DFT results

Crystal	Symmetry	System	Theory	Remark	Result	lab value
titanium palladium silicide TiPdSi₂	Pmc2₁	-	LDA	-	N(E) within ~0.2 eV of E_F 0.435 states/eV per atom	-
Ge₃N₈Sn₃	C2	neutral N vacancy (V_N) (site 3 of 4), supercell of 28 atoms	PBEsol	doubtful: the moment doesn't fit the electron count, so bands are partly filled on this k-mesh	theoretical widest DOS gap near the Fermi level E_F 0.517 eV; theoretical E_LUMO − E_HOMO 0.000 eV	-
Al₃As₂P	P3m1	(112̄0) surface, slab thickness = 6.0 Å	PBE	-	theoretical bandgap 0.4 eV	-
2H-GeSi	-	Sb substitutional on Ge (Sb_Ge), on 1 of 18 sublattice sites	PBEsol	-	ΔE_sub 1.0 eV	-
lanthanum palladium antimonide LaPd₂Sb₂	P4/nmm	(100) surface, slab thickness = 7.1 Å	PBE	-	N(E) within ~0.2 eV of E_F 0.568 states/eV per atom	-
Th-Hg compound ThHg₂	P6₃/mmc	(112̄0) surface, slab thickness = 4.8 Å	r2SCAN	-	mean nearest-neighbor separation 3.215 Å; z_max − z_min of the slab's atomic positions 3.042 Å; shortest interatomic distance 3.196 Å	-
tungsten molybdenum sulfide WMo₃S₈	Imm2	neutral S self-interstitial (Sᵢ), supercell size: 24 atoms, reference: pure elements	PET-OMat-S+D3(BJ) (machine-learned potential)	-	formation energy 2.5 eV	-
CsCl-type AgSc	-	(110) surface, slab thickness = 4.8 Å	revPBE	-	N(E) within ~0.2 eV of E_F 1.230 states/eV per atom	-
Au-Al-Ga compound AuAlGa	F4̄3m	(110) surface, slab thickness = 4.3 Å	PBEsol	-	work function φ 4.5 eV	-
manganese vanadium aluminum boride Mn₃VAl₂B₄	Cm	-	r2SCAN	-	volumetric mass density 5.679 g/cm³; mean nearest-neighbor separation 1.999 Å; cell length a 5.766 Å; unit cell dimension b 5.814 Å; lattice parameter c 5.647 Å; lattice parameter β (conventional cell) 104.8 °	-
rocksalt CZr	-	-	LDA	doubtful: it includes the strain energy of another functional's geometry	E_f -1.0 eV/atom	formation enthalpy -48.5 kcal/mol (298 K)
Se₂Te₂VZr	Pm	-	LDA	-	magnetic moment per atom 0.2 μB/atom	-
cesium tin chloride Cs₂SnCl₆	Fm3̄m	neutral Sn vacancy (V_Sn), supercell size: 36 atoms, reference: pure elements	LDA	-	formation energy 8.8 eV	-
lanthanum ruthenium silicide LaRu₂Si₂	I4/mmm	neutral Si vacancy (V_Si), supercell of 25 atoms	rev-vdW-DF2	-	N(E) within ~0.4 eV of E_F 0.619 states/eV per atom	-
CdSSeZn	P3m1	(112̄0) surface, slab thickness = 6.1 Å	HSE06@PBE	-	theoretical lowest direct bandgap 2.848 eV	Cd0.5Zn0.5S0.5Se0.5 (wurtzite, P63mc): band gap 2.45 eV (film, 300 K, optical transmission)
osmium ruthenium boride OsRu₃B₈	Amm2	Fe substitutional on Ru (Fe_Ru) (site 2 of 2), on 1 of 9 sublattice sites	LDA	-	ΔE_sub 0.0 eV	-
platinum molybdenum selenide PtMo₃Se₈	Pmm2	neutral Se vacancy (V_Se) (site 1 of 4), supercell of 24 atoms	rVV10	-	N(E) within ~0.4 eV of E_F 0.297 states/eV per atom	-
tantalum niobium carbide Ta₃NbC₄	Cmmm	Sn substitutional on Ta (Sn_Ta) (site 2 of 2), on 1 of 12 sublattice sites	PBEsol	-	ΔE_sub 5.6 eV	-
Al₂AsIn₂Sb₃	Cmm2	-	PBE	-	volume per atom 32 Å3/atom	-
indium gallium aluminum oxide In₂GaAlO₆	P6̄m2	N substitutional on O (N_O) (next to 3 Al), on 1 of 18 sublattice sites	PBE	-	cell length a 3.336 Å; lattice parameter c 12.15 Å; doped-site bond distance d_avg, averaged over the 3 nearest neighbours 1.957 Å; change in average atomic volume 0.606 %	-
SiSn	P3m1	neutral Sn vacancy (V_Sn) (site 1 of 3), supercell of 24 atoms	revPBE	doubtful: the moment doesn't fit the electron count, so bands are partly filled on this k-mesh	total spin magnetic moment of the cell 0.512 μB; largest local spin magnetic moment μ_spin 0.327 μB	-
molybdenum carbide MoC	P6₃/mmc	(101̄0) surface, slab thickness = 12.6 Å	rVV10	doubtful: it includes the strain energy of another functional's geometry	γ_surf 2.4 J m-2	-
magnesium arsenide Mg₃As₂	P4₂/nmc	neutral Mg vacancy (V_Mg) (site 3 of 3), supercell of 40 atoms	PBEsol	-	average displacement of first-nearest-neighbor atoms away from the defect site 0.024 Å; maximum host-atom displacement 0.234 Å	-
GePdPtSi	Pmn2₁	-	PBEsol	-	cell length a 3.579 Å; unit cell dimension b 5.686 Å; lattice parameter c 6.058 Å; volumetric mass density 10.84 g/cm³; mean nearest-neighbor separation 2.450 Å; shortest interatomic distance 2.421 Å	-
iridium nickel germanide IrNiGe₂	Pmn2₁	(100) surface, slab thickness = 5.4 Å	PBE	-	N(E) within ~0.4 eV of E_F 0.525 states/eV per atom	-
tin platinum selenide SnPtSe₄	C2/m	atomically thin sheet, 2 monolayers	PBE+rVV10L	-	CBM depth below vacuum 4.8 eV	-
pyrite-type SiP2	Pa-3	-	PBEsol	-	N(E) within ~0.4 eV of E_F 0.135 states/eV per atom	-
WMoS4	-	V substituting for Mo in a sheet, under +2% of biaxial strain in its plane, 25% V	HSE06	doubtful	theoretical widest DOS gap near the Fermi level E_F 0.668 eV; total spin magnetic moment of the cell 1 μB; largest local spin magnetic moment μ_spin 0.781 μB	-
PdSe	P63/mmc	-	MACE-MPA-0 (machine-learned potential)	-	E_f -0.3 eV/atom	-
Ge₃SSeTe	P3m1	(112̄0) surface, slab thickness = 9.9 Å	PBE0@PBE	-	theoretical bandgap 1.6 eV	-
MoS₂Se₂W	P6̄m2	Ga substitutional on W (Ga_W), on 1 of 4 sublattice sites	PBE+D3(BJ)	doubtful	total spin magnetic moment of the cell 0.345 μB; largest local spin magnetic moment μ_spin 0.022 μB	-
Mn-Ir-Pt compound Mn₂IrPt	C2/m	-	PBEsol	not the ground state	magnetic moment per atom 0.7 μB/atom	-